DFT results

SnSi4C5 (#82) | PET-OMat-S (machine-learned potential) | elastic constant C44 197.2 GPa | VRH Poisson's ratio 0.175 | Vickers hardness (empirical model) 23.39 GPa | polycrystalline longitudinal elastic wave velocity vl 9.654 km/s | polycrystalline transverse sound velocity 6.061 km/s | Debye temperature from elastic constants 881.1 K
TiMoN2 (#187) | PBEsol | elastic constant C13 146.1 GPa | elastic constant C33 762.4 GPa | elastic constant C44 222.2 GPa | VRH Poisson's ratio 0.221 | polycrystalline longitudinal elastic wave velocity vl 9.267 km/s | polycrystalline transverse sound velocity 5.547 km/s
cubic perovskite YAlO3 | r2SCAN | mean atomic volume 10.0 A^3/atom; vs experimental value: YAlO3 (P63/mmc): volume 12.34 Å³/atom (diffraction)
InGaSe3 (#194) | PBE | elastic constant C44 23.37 GPa
hexagonal BaTiO3, -1% uniaxial strain along [0001] | PBE | a 5.776 angstrom | lattice constant c 13.91 angstrom | ρ_calc 5.782 g/cc | mean nearest-neighbor separation 2.148 angstrom | minimum distance from O to its nearest neighbors 1.963 angstrom | d_max from O to its first coordination shell 2.008 angstrom; vs experimental value: unstrained BaTiO3 (hexagonal, P63/mmc): a = 5.735, c = 14.05 Å, density 5.806 g/cm³
Li4CoF7 (F-43m), +1.5% biaxial strain in the (001) plane | PET-OMat-S (machine-learned potential) | mean atomic volume 12.2 A^3/atom
HfPtTe4 (#10) | PBE+D3(BJ) | density of states N(E) averaged over approximately EF ± 0.2 eV 0.379 states/eV per atom
Si3GeN4SeO (#1) | PBEsol (remark: doubtful) | hole effective mass (harmonic mean over directions) 1.548 m0
K6Si2O7 (#14) | r2SCAN | a 6.442 angstrom | lattice parameter b 8.878 angstrom | lattice constant c 10.86 angstrom | ρ_calc 2.625 g/cc | mean nearest-neighbor separation 2.059 angstrom | β (conventional cell) 124.9 °
GeSi11 (#25), +3% uniaxial strain along [010], other dimensions held | PBEsol (remark: doubtful: the gap is so narrow that the bands may be inverted) | hole effective mass (harmonic mean over directions) 0.212 m0
SiO2 (#20), -3% biaxial strain in the (100) plane | PBEsol | strain energy per atom 8.520 meV per atom | average in-plane normal stress (+ tensile, − compressive) -2.627 GPa
InTe (#194) | r2SCAN+rVV10+SOC | hole effective mass (harmonic mean over directions) 0.165 m0 | Voigt–Reuss–Hill shear modulus 13.10 GPa | E_Hill 32.93 GPa | elastic constant C11 55.57 GPa | elastic constant C12 17.67 GPa; vs experimental value: InTe (tetragonal, I4/mcm): hole mass 0.26 m_e